Within PBEsol, ordered Nb₂.₅Ta₀.₅Ge₂ in P4/m is found to have a cell volume per atom of 16.3 Å³/atom.
MnRhSb in F-43m was studied in r²SCAN, where its cell volume per atom equals 18.9 Å³/atom. In the lab, it shows a volume of 19.34 Å³/atom (diffraction).
BeCu₃S₄ in P4̄3m was studied in MACE-MPA-0 (machine-learned potential), where its cell volume per atom equals 17.2 Å³/atom.
ordered Mg₀.₅Zn₁.₅La in P4/mmm was studied in PET-OMat-S (machine-learned potential) (remark: doubtful: it relaxed to a cell whose proportions differ from the given one's by over 8%), where its cell volume per atom equals 24.2 Å³/atom.